First-principles data

indium(I) sulfide in P-3m1, No. 164 by r²SCAN → a 4.020 Å, c lattice constant 5.477 Å, density 5.668 g/cm³, average nearest-neighbor distance ⟨dNN⟩ 2.844 Å, average distance between In and its 3 nearest neighbours 2.844 Å [observed: In2S (phase not stated): density = 5.87 g/cm³]
Ca2SnTe3 (calcium tin telluride) in P-3m1, No. 164 by r²SCAN → a 4.515 Å, c lattice constant 11.13 Å, density 4.914 g/cm³, average nearest-neighbor distance ⟨dNN⟩ 3.196 Å
RaCd2Sb2 (radium cadmium antimonide) in P-3m1, No. 164 by GGA-PBEsol → lowest zone-center optical phonon frequency (negative if imaginary) 37.17 cm^-1
Ga5P2As2Sb in R3m, No. 160 by LDA → enthalpy of formation -0.29 eV/atom
Sc3GeO in Pm-3m by GGA-PBEsol → cell volume per atom 15.8 A^3/atom
NbPd2Cu intermetallic in P4/mmm, No. 123 by HSE → cell volume per atom 15.0 A^3/atom
tetragonal Ni2BaAs2 by HSE → calculated bandgap 0.00 eV [observed: band gap = 0 eV (metallic, no gap)]
NbVS3Te in P3m1 by rVV10 → D(E) averaged from about 0.2 eV below to about 0.2 eV above EF 0.599 states/eV per atom, spin polarisation in the vicinity of the Fermi level 9.63 %, largest atomic spin magnetic moment 0.724 μB
Al6P3As2Sb in P-4m2, No. 115 by r²SCAN → me* 0.29 m_0
PtV2S4Se2 in C2/m, No. 12 by rVV10 → magnetic moment 0.24 μB per atom
Ba2SrAu in Amm2 by MACE-MPA-0 (machine-learned potential) → enthalpy of formation -0.35 eV/atom
Rh3Au in Pm-3m by r²SCAN (remark: doubtful: two programs disagree under PBEsol) → magnetic moment 0.58 μB per atom
BaSrZnGa intermetallic in R3m, No. 160 by PET-OMat-S (machine-learned potential) (remark: without LO-TO splitting) → highest phonon wavenumber at q = 0 (without LO–TO splitting) 162 cm^-1
ScPdP (scandium palladium phosphide) in P-62m, No. 189 by GGA-PBEsol → second-order elastic constant C33 231.9 GPa, second-order elastic constant C44 87.13 GPa, polycrystalline Poisson's ratio ν (Hill average) 0.285, longitudinal wave speed cL in a polycrystal 6.210 km/s, transverse elastic wave velocity in the polycrystal 3.404 km/s, θD^el 454.4 K
BiSCl in P63mc by GW (G₀W₀@PBEsol) → calculated smallest valence-to-conduction band gap at the same k-point 2.347 eV [observed: BiSCl (Pnma): band gap = 1.89 eV (experimental value quoted from Springer Materials)]
Na2CsSbSe4 in I-42m, No. 121 by GGA-PBEsol → second-order elastic constant C33 20.34 GPa, second-order elastic constant C44 5.59 GPa, polycrystalline Poisson's ratio ν (Hill average) 0.326, longitudinal wave speed cL in a polycrystal 2.658 km/s, transverse elastic wave velocity in the polycrystal 1.350 km/s, θD^el 140.6 K